{"compound": "brookite TiO2", "system": "-1.6% uniaxial strain along [001]", "method": "M05-2X", "calculated band gap [eV]": 7.36, "measured": "unstrained TiO2 (brookite, Pbca): band gap 3.2 eV"}
{"compound": "CoLi7", "space_group": "#139", "method": "PBEsol+SOC", "net moment [μB per atom]": 0.16}
{"compound": "GaAs", "method": "hybrid DFT (HSE06)", "calculated band gap [eV]": 1.38, "measured": "band gap 1.43 eV (sphalerite, at Γ)"}
{"compound": "Ti2MoNi", "space_group": "P4/mmm", "method": "EAM (force field)", "volume [Å³ per atom]": 15.5}
{"compound": "In4Sb3Bi", "space_group": "#215", "system": "+4.5% biaxial strain in the (001) plane", "method": "MACE-MPA-0 (machine-learned potential)", "lowest optical phonon at the zone centre (negative if imaginary) [cm⁻¹]": 38.06}
{"compound": "YPt6B2", "space_group": "#191", "system": "on the lattice of CaPt6B2", "method": "HSE12s", "calculated band gap [eV]": 0.00}
{"compound": "MoPt2-type WPt2", "system": "at 12 GPa", "method": "LAK", "volume [Å³ per atom]": 14.9}
{"compound": "LaTe2", "space_group": "C2/m", "system": "+1.5% uniaxial strain along [100]", "method": "DFT (r2SCAN)", "volume [Å³ per atom]": 37.4, "measured": "unstrained LaTe2 (P4/nmm): volume 31.74 Å³/atom (diffraction)"}
{"compound": "MgPb3Se3Te", "space_group": "#160", "method": "r²SCAN+SOC", "calculated band gap [eV]": 1.18}
{"compound": "NS2O", "space_group": "P-1", "system": "at 2 GPa", "method": "DD-r²SCANH", "calculated band gap [eV]": 3.44}
{"compound": "Rb2TaNbO6", "space_group": "Cm", "system": "on the lattice of K2TaNbO6", "method": "DFT (PBEsol)", "mean distance to the nearest neighbour [Å]": 2.115, "mean distance from the Rb site to its 12 nearest neighbours [Å]": 2.825}
{"compound": "ilmenite-type MgSnO3", "method": "DFT (r2SCAN)", "calculated band gap [eV]": 3.53, "measured": "MgSnO3 (phase not stated): optical gap 3.38 eV (film, direct allowed, spray-deposited from 1:1 Mg:Sn solution, annealed at 500 C, Tauc plot)"}
{"compound": "SrSF", "space_group": "#12", "method": "HSEsol+SOC", "calculated smallest direct gap [eV]": 4.043, "hole mass (harmonic mean over directions) [m_e]": 1.590, "shear modulus (Hill average) [GPa]": 29.10, "Young's modulus (Hill average) [GPa]": 73.63, "Poisson's ratio (Hill average)": 0.265, "longitudinal speed of sound in a polycrystal [km/s]": 4.737}
{"compound": "Ag2NiSn", "space_group": "#123", "method": "DFT (PBEsol)", "bulk modulus [GPa]": 125}
{"compound": "Cr3Si", "space_group": "#225", "system": "+0.8% uniaxial strain along [001]", "method": "DFT (r2SCAN)", "remark": "doubtful; without LO-TO splitting", "top optical phonon [cm⁻¹]": 358}
{"compound": "Ti2Ge3C5", "space_group": "#156", "method": "r²SCAN-L", "mean electron mass [electron masses]": 1.09}